{"compound": "Zn2YAl", "space_group": "Fm-3m", "method": "PET-OMAD-S (machine-learned potential)", "bulk modulus B_0 [GPa]": 75}
{"compound": "GaPt9Sc2", "space_group": "P4/mmm", "method": "r2SCAN meta-GGA", "bulk modulus B_0 [GPa]": 226}
{"compound": "PdFeSb", "space_group": "P4/nmm", "method": "rVV10", "bulk modulus B_0 [GPa]": 102}
{"compound": "VMo8", "space_group": "I4/mmm", "method": "r2SCAN meta-GGA", "bulk modulus B_0 [GPa]": 265}
{"compound": "Ir2Ti", "space_group": "I4_1/amd", "method": "SevenNet-l3i5 (machine-learned potential)", "bulk modulus B_0 [GPa]": 258}
{"compound": "tin telluride", "space_group": "P6_3/mmc", "system": "using the PbTe cell parameters", "method": "PET-MAD-S 1.6 (machine-learned potential)", "bulk modulus B_0 [GPa]": 30, "measured": "unstrained SnTe (rock-salt, Fm-3m): bulk modulus = 42 GPa"}
{"compound": "NiCe", "space_group": "Pm-3m", "method": "MACE-MPA-0 (machine-learned potential)", "bulk modulus B_0 [GPa]": 73, "measured": "NiCe (Cmcm): bulk modulus = 22 GPa (powder, 298 K, X-ray diffraction in a diamond anvil cell)"}
{"compound": "Na2SiN2", "space_group": "C2/m", "method": "PET-OMat-S+D3(BJ) (machine-learned potential)", "bulk modulus B_0 [GPa]": 44}
{"compound": "NbTiSb", "space_group": "Pnma", "method": "PET-OMat-S (machine-learned potential)", "bulk modulus B_0 [GPa]": 128}
{"compound": "Li4Cu5", "space_group": "I4/mmm", "method": "PET-OMat-S (machine-learned potential)", "bulk modulus B_0 [GPa]": 61}
{"compound": "Ge3Si2C", "space_group": "Cm", "method": "PET-OMAD-S (machine-learned potential)", "bulk modulus B_0 [GPa]": 101}
{"compound": "barium stannate", "space_group": "R-3m", "method": "rigid-ion Morse (force field)", "bulk modulus B_0 [GPa]": 98, "measured": "BaSnO3 (Pm-3m): bulk modulus = 145.87 GPa (ceramic, 298 K, 95% dense, derived from measured E and G)"}